Calculated properties

Formula	Space group	System	expt.	Functional	Result
Rb$_2$HgSnSe$_4$	I$\bar{4}$2m, tetragonal	-	-	r2SCAN meta-GGA	enthalpy of formation -0.9 eV/atom
Cs$_4$InI$_5$	P4, tetragonal	(501) surface	-	r²SCAN+rVV10	specific surface energy 0.2 J m-2
Lu2Mo4O15	P21/c	(100) surface	-	r2SCAN meta-GGA	specific surface energy 0.4 J m-2
cubic boron arsenide	-	-	smallest direct gap = 4.12 eV (zinc blende, 300 K, spectroscopic ellipsometry), density = 5.22 g/cm³ (zincblende, 300 K)	HSEsol	calculated direct band gap 4.11 eV; density 5.32 g/cm³; decomposition energy (negative if stable) -9 meV/atom
β-molybdenum monoboride	Cmcm, orthorhombic	(010) surface	-	PET-MAD	E$_{ads}$(H$_2$, molecular) (MLIP energies and geometries) -0.41 eV
BaFeTeO$_6$	P312, trigonal	start: r²SCAN+U	-	G0W0@r²SCAN+U with spin-orbit coupling	G0W0 band gap with spin-orbit coupling (r2SCAN+U starting point) 1.62 eV; spin splitting of the conduction band edge (G0W0 on r2SCAN+U with SOC) 1.13 eV
half-Heusler CePtBi	-	-	-	r2SCAN meta-GGA	energy of the PbFCl-type phase relative to this phase 253 meV/atom
Na$_2$SiP$_2$	Ibam, orthorhombic	-	-	HSE06 hybrid DFT	calculated direct band gap 2.02 eV